PmMn2Ge2 [I4/mmm] | DFT (r2SCAN) | incompressibility: 83 GPa
NaCu2ScF8 [P4/mcc] | r²SCAN+U | incompressibility: 84 GPa
hexagonal MnNiGe [P63/mmc] | DFT (r2SCAN) | incompressibility: 138 GPa
Ba8MgCdSc2Ru2Mo2O24 [Pmm2] | r²SCAN+U+rVV10 | incompressibility: 151 GPa
AgCo(SeO3)2 [P21/c] | r²SCAN+U | incompressibility: 78 GPa
MoNi [P4/nmm] | DFT (r2SCAN) | incompressibility: 247 GPa
Sn2P2S6 [Pc] | DFT (r2SCAN) | incompressibility: 15 GPa
FeN [F-43m] | DFT (r2SCAN) | incompressibility: 168 GPa [lab value: FeN (P63/mmc): bulk modulus 198 GPa (synchrotron powder XRD in a diamond anvil cell)]
SrCd2O3 [P-3m1] | DFT (r2SCAN) | incompressibility: 126 GPa
PtSe [R-3m] | DFT (r2SCAN) | incompressibility: 57 GPa
Th2FeC2 [I4/mmm] | DFT (r2SCAN) | incompressibility: 130 GPa
Cr3CAs [Cmcm] | DFT (r2SCAN) | incompressibility: 111 GPa
PO2 [R3m] | r²SCAN+rVV10 | incompressibility: 54 GPa
BaSiH6 [R-3m] | DFT (r2SCAN) | incompressibility: 39 GPa
HfNi3B2 [P6/mmm] | DFT (r2SCAN) | incompressibility: 245 GPa
Ca2Zr4MnZnAs7 [R3m] | DFT (r2SCAN) | incompressibility: 86 GPa